Computed values

SevenNet-0 (machine-learned potential) run on CrMo2Fe6Si3 (Immm) (remark: doubtful: it relaxed to a cell whose proportions differ from the given one's by over 8%) finished: lowest optical phonon at the zone centre (negative if imaginary) = 81.63 cm⁻¹
r²SCAN-L run on Ba2Ca2As2O (I4/mmm) finished: hole mass (harmonic mean over directions) = 0.309 m_e
SevenNet-l3i5 (machine-learned potential) run on ScIrCoIn (F-43m) (remark: without LO-TO splitting) finished: highest zone-center phonon frequency = 200 cm-1
WC run on LaFe2P2 (I4/mmm), at p = 6 GPa finished: density of states within about 0.2 eV of the Fermi level = 0.684 states/eV per atom
DFT (r2SCAN) run on NbMo2Se2Te4 (P-6m2) (remark: doubtful: it includes the strain energy of another functional's geometry) finished: formation energy = -0.52 eV/atom
r²SCAN+rVV10 run on Hf3PtS3Se5 (P3m1), +2% (0001) biaxial strain finished: strain normal to the (0001) plane = -1.368 %
hybrid DFT (HSE06) run on AlBP2 (P3m1), at p = 3 GPa finished: calculated smallest direct gap = 2.233 eV
DFT (PBEsol) run on monoclinic barium lead oxide (C2/m), with the lattice vectors of SrPbO3 (remark: doubtful) finished: static dielectric constant = 13.1
r²SCAN+rVV10 run on RbIn4I5 (I4/m), +2.25% biaxial strain in (001), no Poisson relaxation finished: calculated band gap = 1.96 eV
SOGGA run on Cs2PdH4 (P42/mnm) finished: calculated band gap = 2.99 eV
SCAN run on ZrGaAl2 (I4/mmm) finished: volume = 17.4 Å³/atom
DFT-LDA run on AgNCO (P21/m), +1% (001) biaxial strain finished: volume = 13.7 Å³/atom; vs measured: unstrained AgNCO (P21/m): volume 14.89 Å³/atom (diffraction)
DFT (r2SCAN) run on Li2SnI4 (C2/m) finished: formation energy = -1.13 eV/atom
optPBE-vdW run on W2P3 (P63/mmc) finished: density of states within about 0.2 eV of the Fermi level = 0.756 states/eV per atom
DFT (r2SCAN) run on CdHgZn2S4 (Cm), uniaxial strain ε = -0.75% along [010] finished: longest distance from S to its first shell of neighbours = 2.552 Å, mean transverse strain = 0.238 %
HSEsol run on CaRu2Sb2 (I4/mmm) (remark: without LO-TO splitting) finished: highest zone-center phonon frequency = 270 cm-1